Task: estimate the PBE result for the (100) surface of Fe3Ni2 [C2/m] (17.4 Å film).
Answer: calculated energy gap 0.0 eV

Task: estimate the r²SCAN result for a neutral Li interstitial in CuPt-ordered Ga2AsSb [R3m] (52-atom cell) (remark: doubtful).
Answer: average DOS within approximately ±0.4 eV of the Fermi level 0.070 states/eV per atom

In the lab, Mn3Al (Fm-3m) shows a = 5.79 Å (film, 50 nm, X-ray diffraction).
Task: estimate the PBE result for Mn3Al [Fm-3m] (remark: not the ground state; doubtful: the run may have ended in a false, metastable or unconverged electronic or spin state).
Answer: length of lattice vector a 5.712 Å, D_calc 6.837 g/cc, average nearest-neighbor distance 2.473 Å and shortest interatomic distance 2.473 Å

Task: estimate the LAK result for Pd₂GeSi [Pmc2₁, orthorhombic].
Answer: average DOS within approximately ±0.4 eV of the Fermi level 0.240 states/eV per atom

Q: What does revPBE+D3(BJ) give for a neutral Cl-site vacancy (V_{Cl}) (site 2 of 2) in K₄Na₄AsPCl₂ [Pm, monoclinic] (24-atom simulation cell)?
A: The calculated largest gap near E_F is 0.271 eV and the calculated gap between the highest occupied and lowest unoccupied levels is 0.000 eV.

Measurements on ZrO2 (phase not stated) find an electron affinity of 2.4 eV.
Task: estimate the PBE0@PBE result for the (001) surface of monoclinic ZrO2 [P21/c] (5.3 Å film).
Answer: electron affinity 2.1 eV

Task: estimate the PBE result for the (110) surface plane of MnCoNi₂ [Pmmm, orthorhombic] (8.3 Å thin film) (remark: doubtful).
Answer: average DOS within approximately ±0.2 eV of the Fermi level 1.102 states/eV per atom and DOS spin polarization near E_F -51.75 %

As measured, GaP (zincblende, F-43m) has a formation enthalpy of -100.4 kJ/mol (298.15 K).
Task: estimate the PBE result for wurtzite GaP (remark: doubtful: it includes the strain energy of another functional's geometry).
Answer: E_f -0.4 eV/atom